DFT results

| Crystal | Space group | Case | experiment | Method | Remark | Result |
|---|---|---|---|---|---|---|
| magnesium metasilicate post-perovskite | - | - | MgSiO3 (Pbca): volume 10.42 Å³/atom (diffraction) | HSE06 | - | atomic volume 8.1 Å3/atom |
| Sc3Mn2Ag | P4/mmm | - | - | r²SCAN | doubtful: it relaxed to a cell whose proportions differ from the given one's by over 8%; without LO-TO splitting | ω_max(Γ) 202 cm⁻¹ |
| Fe3IrPt2Rh2 | Fmmm | on the lattice of IrRh2Fe3Co2 | - | PBEsol | - | near-Fermi-level density of states (DOS, window half-width ≈ 0.2 eV) 1.121 states/eV per atom; spin polarisation near the Fermi level 3.54 %; maximum site-projected spin moment 2.568 μ_B |
| Ce2Co2GeH2Pb | P4mm | - | - | PBEsol | doubtful | near-Fermi-level density of states (DOS, window half-width ≈ 0.2 eV) 1.942 states/eV per atom |